Simulation summary

In the lab, unstrained CaF2 (Fm-3m) shows a volume of 13.58 Å³/atom (diffraction). At the PBE level, CaF2 in Fm-3m (+1.5% uniaxial strain along [110]) shows a mean atomic volume of 14.1 Å^3/atom.
According to PBE, Cd2SnCuO4 in Pmm2, No. 25 has a mean atomic volume of 15.1 Å^3/atom.
In the lab, AgAlO2 (P63/mmc) at ambient pressure shows a volume of 11.09 Å³/atom (diffraction). According to LDA, silver aluminium oxide in R3m, No. 160 (under 4.5 GPa pressure) has a mean atomic volume of 10.1 Å^3/atom.
At the PBEsol level, SnGe5Si2 in P3m1, No. 156 shows a mean atomic volume of 23.3 Å^3/atom.
Experimentally, SrTiO3 (Pm-3m) at ambient pressure has a volume of 11.91 Å³/atom (diffraction). At the PBEsol level, cubic strontium titanium trioxide in Pm-3m, No. 221 (under 4 GPa pressure) shows a mean atomic volume of 11.6 Å^3/atom.
At the PET-MAD-S 1.6+D3(BJ) (machine-learned potential) level, tristrontium tungstate in R-3, No. 148 shows a mean atomic volume of 15.8 Å^3/atom.
In experiments on unstrained CuCl (P63mc), the volume is 21.25 Å³/atom (diffraction). According to GFN1-xTB (tight binding), wurtzite CuCl in P63mc (-2% uniaxial strain along [1-100]) has a mean atomic volume of 20.8 Å^3/atom.
Measurements on CaFCl (P4/nmm) find a volume of 17.23 Å³/atom (diffraction). According to MACE-MPA-0 (machine-learned potential), CaFCl in P4/nmm, No. 129 has a mean atomic volume of 17.4 Å^3/atom.
According to r²SCAN, LiOsCa2O6 in Fm-3m has a mean atomic volume of 11.1 Å^3/atom.
Measurements on unstrained CuAsS (Pnma) find a volume of 19.37 Å³/atom (diffraction). According to PET-OMAD-S (machine-learned potential), lautite (CuAsS) in Pnma, No. 62 (-0.5% biaxial strain parallel to (010)) has a mean atomic volume of 18.8 Å^3/atom.
At the PBE+D3(BJ) level, K6PAs in P-6m2 shows a mean atomic volume of 35.0 Å^3/atom.
Measurements on LiInF4 (Pbcn) find a volume of 11.54 Å³/atom (diffraction). At the PBE+D3(BJ) level, LiInF4 in R-3m shows a mean atomic volume of 11.8 Å^3/atom.
Measurements on RuGa (Pm-3m) find a volume of 13.64 Å³/atom (diffraction). At the r²SCAN level, CsCl-type RuGa shows a mean atomic volume of 13.5 Å^3/atom.
At the PET-MAD-S 1.6 (machine-learned potential) level, Hf3TiO8 in I-42m, No. 121 (+2.4% uniaxial strain parallel to [110]) shows a mean atomic volume of 10.9 Å^3/atom.
According to PBE+D3(BJ), Mo4SSe7 in P3m1, No. 156 (-0.5% biaxial strain parallel to (0001)) has a mean atomic volume of 19.2 Å^3/atom.
At the PBEsol level, Zr2GeSi3 in C2 shows a mean atomic volume of 16.6 Å^3/atom.
According to PBE, PtMn3 in Pm-3m (remark: not the ground state) has a mean atomic volume of 12.1 Å^3/atom.
At the PBE level, ZrHfMo2Si4 in Pmm2 shows a mean atomic volume of 16.5 Å^3/atom.
According to MACE-MPA-0+D3(BJ) (machine-learned potential), Bi2O2ICl in Pmn21, No. 31 has a mean atomic volume of 22.4 Å^3/atom.
According to r2SCAN+rVV10, Mn2P2S3Se3 in R3, No. 146 (+0.5% biaxial strain parallel to (0001)) has a mean atomic volume of 22.0 Å^3/atom.
According to PBEsol, Co2OS in R-3m, No. 166 (ferromagnetically ordered) has a mean atomic volume of 10.1 Å^3/atom.
At the r²SCAN level, PbSnF2I2 in P4mm, No. 99 shows a mean atomic volume of 27.0 Å^3/atom.
At the CHGNet 0.3.0 (machine-learned potential) level, SiGe3O8 in C2 (+2% uniaxial strain along [100]) shows a mean atomic volume of 15.3 Å^3/atom.
According to PET-OMat-S (machine-learned potential), Ni4TiGeO8 in F-43m, No. 216 (+2.25% biaxial strain parallel to (111)) has a mean atomic volume of 10.7 Å^3/atom.